{"compound": "InGeSe", "space_group": "R-3m", "method": "r2SCAN+rVV10", "ρ_calc [g cm⁻³]": 5.41, "decomposition energy ΔEd (compound minus competing phases) [meV per atom]": 6, "energy of cohesion [eV atom⁻¹]": 3.57}
{"compound": "GdMn2Ge2", "space_group": "I4/mmm", "expt.": "saturation moment per atom 0.62 μB (tetragonal ThCr2Si2-type, 5 K, vibrating sample magnetometry)", "method": "r²SCAN", "remark": "the magnetic order is undecided", "net spin moment [Bohr magnetons per atom]": 0.00}
{"compound": "ScPtCu2(112) surface", "space_group": "I4/mmm", "method": "r²SCAN", "E_surf [J m⁻²]": 1.55}
{"compound": "BeAl2SiN4", "space_group": "I-42m", "method": "G0W0@r2SCAN", "calculated G0W0+SOC direct band gap [eV]": 5.51, "calculated energy of the minimum direct gap above Eg in G₀W₀ with SO coupling [eV]": 0.00}
{"compound": "CsCl-type ScMg", "method": "r²SCAN", "V/N [A^3/atom]": 23.3}
{"compound": "Ta3O6N", "space_group": "Cm", "system": "Ru substitutional on Ta", "method": "r2SCAN, against HSE06's band edges", "donor ionization energy ΔED from the conduction band edge [eV]": 2.35, "energy of the defect's acceptor level (E_VBM = 0) [eV]": 1.88, "deepest defect transition level, from the nearer of the VBM and CBM [eV]": 1.44}
{"compound": "Hf3Zr2Ge3", "space_group": "P63/mcm", "method": "r²SCAN", "ρ_calc [g cm⁻³]": 10.06, "decomposition energy ΔEd (compound minus competing phases) [meV per atom]": 27, "energy of cohesion [eV atom⁻¹]": 6.04, "N(EF) [per eV per atom]": 0.41}
{"compound": "Mg8Hg7GeSi16As32", "space_group": "I-4", "method": "r2SCANh", "calculated fundamental gap including spin–orbit effects [eV]": 0.59, "ρ_calc [g cm⁻³]": 4.97, "decomposition energy ΔEd (compound minus competing phases) [meV per atom]": 33}
{"compound": "ErAgSn(10-12) surface", "space_group": "P63mc", "method": "RPBE", "RPBE molecular adsorption energy of H2O [eV]": -0.77}
{"compound": "Sc3C", "space_group": "R-3m", "system": "non-spin-polarized", "method": "r2SCAN+rVV10", "E_form [eV atom⁻¹]": -0.34}
{"compound": "Ta7Mo5(112) surface", "space_group": "P4/mmm", "method": "r²SCAN", "workfunction [eV]": 4.31}
{"compound": "Sc2MgHf", "space_group": "R-3m", "method": "r²SCAN", "remark": "the magnetic order is undecided", "net spin moment [Bohr magnetons per atom]": 0.00}
{"compound": "ordered LiTa0.125Nb0.875O3", "space_group": "R3", "method": "HSE06", "calculated energy band gap [eV]": 5.15}
{"compound": "Cu2BeGeTe4(100) surface", "space_group": "I-4", "method": "HSE06, as a correction to r2SCAN+rVV10", "ionization energy (HSE06) [eV]": 4.92, "depth of the HSE06 conduction band minimum below the vacuum level [eV]": 4.24}
{"compound": "ordered Sb2Te1.5Se1.5", "space_group": "Cm", "system": "start: HSE06", "method": "G0W0@HSE06", "minimum direct G0W0 band gap (HSE06 starting point) [eV]": 0.37, "excess of the smallest direct quasiparticle bandgap over the fundamental one in one-shot GW from HSE06 [eV]": 0.00}
{"compound": "CoHg8As7P8", "space_group": "P1", "method": "r²SCAN", "ρ_calc [g cm⁻³]": 6.94, "decomposition energy ΔEd (compound minus competing phases) [meV per atom]": 172, "energy of cohesion [eV atom⁻¹]": 2.23}